Simulation summary

Calculations on La2NiSnO6 (space group Fm-3m) (at a pressure of 10 GPa) with DFT-r2SCAN yield a largest single-site spin moment (m_max) of 1.617 μB.
With PET-OMat-S (machine-learned potential), we obtain for cubic Laves phase HfZn2 (remark: without LO-TO splitting) an ω_max(Γ) of 275 cm^-1.
Calculations on CsRbSnF6 (space group P3m1) (+2% (10-10) biaxial strain) with PBE0@PBE yield a computed band-gap energy of 8.6 eV.
With DFT (LDA), we obtain for a sheet of GaTe an IP of 5.5 eV.
With DFT-PBE, we obtain for MnTiO3 (space group R3c) (+3% biaxial strain in the (0001) plane) a volume of 11 Å³/atom. Experimentally, unstrained MnTiO3 (R-3) has a volume of 10.89 Å³/atom (diffraction).
With MACE-MPA-0 (machine-learned potential), we obtain for GeSi7 (space group P-43m) (+1% uniaxial strain parallel to [111]) a lowest optical phonon frequency at Γ (imaginary shown as negative) of 130.5 cm^-1.
Calculations on Nb2Se3Te (space group P3m1) with DFT (LDA) (remark: doubtful: it includes the strain energy of another functional's geometry) yield an E_form of -0.8 eV per atom.
With vdW-DF-C09, we obtain for GaAlB2N4 (space group R3m) (remark: doubtful: it includes the strain energy of another functional's geometry) an E_form of -1.1 eV per atom.
Calculations on tiemannite (mercuric selenide) (+1.2% (111) biaxial strain) with DFT-PBE (remark: without LO-TO splitting) yield an ω_max(Γ) of 109 cm^-1. In experiments on unstrained HgSe (F-43m), the highest zone-centre phonon is 133 cm⁻¹ (90 K, Raman scattering).
Calculations on TaNb2C3 (space group Immm) (-0.75% uniaxial strain parallel to [001]) with DFT-PBEsol yield a D(E) averaged from about 0.2 eV below to about 0.2 eV above E_F of 0.329 states/eV per atom, an E_strained − E_unstrained of 0.998 meV/atom and a σ (uniaxial, tension positive) of -3.764 GPa.
With HSEsol, we obtain for a nanosheet of GeSb2Se4 (-2% in-plane uniaxial strain perpendicular to the shortest lattice vector) a computed E_g^dir of 0.622 eV.
With GW (G0W0 from PBE), we obtain for Mo2SSeTe2 (space group P3m1) a computed band-gap energy of 0.7 eV.
With DFT-PBEsol, we obtain for tetragonal potassium niobium oxide (-1.5% uniaxial strain parallel to [110]) a lowest optical phonon frequency at Γ (imaginary shown as negative) of -75.07 cm^-1, an orientationally averaged electronic relative permittivity ε_r,∞ of 5.692 and a n_avg (long-wavelength limit, mean over directions) of 2.386. As measured, unstrained KNbO3 (Amm2) has an electronic permittivity of 4.69 and a refractive index of 2.2 (single crystal, at 633 nm).
Calculations on TaNbN2 (space group P-3m1) (+0.75% shear strain between [1-100] and [0001]) with DFT-PBEsol yield a mean nearest-neighbor separation of 2.184 Å, a distance from tantalum to the closest atom in its first coordination shell of 2.183 Å and a maximum distance from Ta to its first-shell neighbors of 2.203 Å.
With PBE+U, we obtain for HoCr3Mn4O12 (space group Im-3) an E_form of -2.2 eV per atom.
With DFT-r2SCAN, we obtain for TiVO4 (space group I-4m2) (at the lattice parameters of TiNbO4) a D(E) averaged from about 0.2 eV below to about 0.2 eV above E_F of 0.605 states/eV per atom, an electron spin polarization in an energy window around E_F of 100 % and a largest single-site spin moment (m_max) of 0.905 μB.